The (11-20) surface of MgGeN2 (R3m) (8.0 Å film) was studied in DFT-LDA, where its calculated smallest direct gap equals 0.676 eV. In experiments on MgGeN2 (Pna21), the band gap is 4.28 eV (film, optical transmittance).
Within r2SCAN meta-GGA, a neutral O interstitial in In2GaAlN4 (I-4) (32-atom cell, from the pure elements) is found to have a formation energy of 0.93 eV.
Within DFT (PBE), a (10-10) film of ZrN (about 8 Å thick, with As for the outermost N) is found to have a work function of 4.82 eV.
Within MACE-MPA-0 (machine-learned potential), a (111) slab of Cs2SnI6 double perovskite (20.9 Å slab) is found to have a surface energy of 0.04 J/m2.
spinel CdIn2O4 was studied in DFT-LDA, where its volume equals 13.7 Å³/atom. When CdIn2O4 (Fd-3m) is measured, the volume is 13.75 Å³/atom (diffraction).
Within DFT (PBEsol), TaSi3C4 (P3m1) is found to have a density of states within about 0.2 eV of the Fermi level of 0.298 states/eV per atom, a shear modulus (Hill average) of 116.9 GPa, a Young's modulus (Hill average) of 297.1 GPa, an elastic constant C11 of 432.9 GPa, an elastic constant C12 of 117.0 GPa and an elastic constant C13 of 88.72 GPa.
Bi2CoAlO6 (Pmm2) was studied in rev-vdW-DF2 (remark: not the ground state), where its largest spin moment on one atom equals 2.819 μB.
The (010) surface of InAl3AsBi3 (Cm) (8.9 Å film) was studied in r²SCAN+rVV10, where its ionization potential equals 4.73 eV.
Within r2SCAN meta-GGA, a (010) slab of Ir3Rh (C2/m) (4.1 Å slab) is found to have a density of states within about 0.2 eV of the Fermi level of 1.612 states/eV per atom.
A neutral zinc-site vacancy (site 1 of 2) in ordered Cd0.25Hg0.25Zn0.5S (P3m1) (+2.4% biaxial (0001) strain, 32-atom supercell, elemental reference states) was studied in AM05 (remark: doubtful: it includes the strain energy of another functional's geometry), where its formation energy equals 3.53 eV.
Within PET-OMAD-S (machine-learned potential), Hf2Si (I4/mcm) is found to have a volume of 18.2 Å³/atom.
Within RPBE, a film, in (0001) orientation, of Ag (~7 Å thick, outermost Ag replaced by Co) is found to have a magnetic moment of 1.22 μB/atom.
A (110) slab of NaTl (Pm-3m) (16.3 Å slab) was studied in DFT (PBE), where its work function equals 2.87 eV.
As substituting for S (site 3 of 6) in W2SnS6 (P3m1) (1 in 24) was studied in PBE+D3(BJ), where its density of states within about 0.4 eV of the Fermi level equals 0.136 states/eV per atom.
Within DFT (PBE), a (11-20) slab of ordered Cd0.5Hg0.5Se (P3m1) (6.6 Å slab) is found to have a calculated smallest direct gap of 1.333 eV.
Within DFT (PBEsol), a (100) slab of TiSiO4 (Cmmm) (12.5 Å slab) is found to have an electron affinity of 6.37 eV.
Nickel incorporated on the titanium sublattice (site 1 of 2) in ordered Ba0.5Sr0.5TiO3 (R3m) (1 of 8 replaced) was studied in DFT (PBE), where its calculated widest gap near the Fermi level equals 0.767 eV and its calculated gap between filled and empty levels equals 0.298 eV. Experimentally, Ba0.5Sr0.5TiO3 (alloy, Pm-3m) has an optical gap of 3.96 eV (film).
A neutral oxygen-site vacancy (site 2 of 6) in ordered Hf0.25Zr0.75O2 (Pmm2) (24-site supercell, all Δμ = 0 relative to the elemental phases) was studied in DFT (PBE) (remark: doubtful: it includes the strain energy of another functional's geometry), where its formation energy equals 5.82 eV.
Arsenic incorporated on the sulfur sublattice (site 3 of 4) in ordered W0.5Mo0.5S2 (R3m) (doped at 1 in 16, biaxially strained by +1% in the (0001) plane) was studied in GFN1-xTB (tight binding), where its calculated widest gap near the Fermi level equals 0.420 eV and its calculated gap between filled and empty levels equals 0.000 eV. Experimentally, W0.5Mo0.5S2 (R3m) has a band gap of 2.2 eV (nanostructure, 1 layer, 295 K, scanning tunnelling spectroscopy).
Within r2SCAN meta-GGA, a neutral Cu-on-Si antisite in CuAlSiSe4 (I-4) (35-atom cell, from the pure elements) (remark: doubtful: it includes the strain energy of another functional's geometry) is found to have a formation energy of 2.20 eV.
Substitutional gallium in BC8 C (1 of 32 replaced) was studied in DFT-LDA (remark: doubtful: it includes the strain energy of another functional's geometry), where its substitution energy equals 6.84 eV.
Within optB88-vdW, an isolated sheet of HfZrTaS6 (Cm) (1 layer thick) (remark: doubtful: it includes the strain energy of another functional's geometry) is found to have a formation energy of -1.51 eV/atom.
Within PBE0@PBE, the (001) surface of rock-salt AgCl (Fm-3m) (10.9 Å film) is found to have a calculated band gap of 3.36 eV. As measured, bulk AgCl (rock-salt, Fm-3m) has a band gap of 3.2 eV (300 K, indirect).
PtSiCSn (R3m) was studied in rev-vdW-DF2, where its density of states within about 0.4 eV of the Fermi level equals 0.325 states/eV per atom.
ordered HgIn1.5Ga0.5Se4 (C2) was studied in r2SCAN meta-GGA, where its mean distance from In to its 4 nearest neighbours equals 2.607 Å and its mean distance from Ga to its 4 nearest neighbours equals 2.432 Å.
Within DFT (PBE), 4H-Ge is found to have a volume of 23.9 Å³/atom. Experiment gives Ge (Fd-3m) a volume of 22.63 Å³/atom (diffraction).
ordered MgSn0.5Ge0.5N2 (Pc) was studied in DFT (PBE) (remark: doubtful: it includes the strain energy of another functional's geometry), where its formation energy equals -0.51 eV/atom.
Within DFT (PBEsol), a (110) slab of Ga2Al2PN3 (Fmm2) (11.9 Å slab) is found to have an electron affinity of 3.64 eV.
TiIrO4 (Cmmm) was studied in PW91, where its density of states within about 0.4 eV of the Fermi level equals 0.346 states/eV per atom.
A (001) slab of TiO2 (Pnma) (4.5 Å slab) was studied in DFT (PBEsol), where its mean distance to the nearest neighbour equals 1.850 Å, its distance between the film's outermost nuclei equals 3.224 Å and its shortest distance between two atoms equals 1.802 Å.
WMoPt3Al7 (P312) was studied in rev-vdW-DF2, where its density of states within about 0.4 eV of the Fermi level equals 0.431 states/eV per atom.
Within r2SCAN meta-GGA, a neutral germanium-site vacancy (next to 1 Ge and 3 Si) in ordered Si0.5Ge0.5 (Cm) (36-atom supercell) (remark: doubtful) is found to have a net spin moment of the cell of 0.252 μB and a largest spin moment on one atom of 0.064 μB.